Benchmark for C8H24Br2N4 (P21/c)

Volume
- calculated, GGA-PBEsol: 9.091 Å³/atom
- calculated, MACE-MPA-0 (machine-learned potential): 10.49 Å³/atom
- calculated, r2SCAN meta-GGA: 9.196 Å³/atom
- calculated, r2SCAN+rVV10: 8.69 Å³/atom
- lab: 9.16 Å³/atom (100 K, diffraction)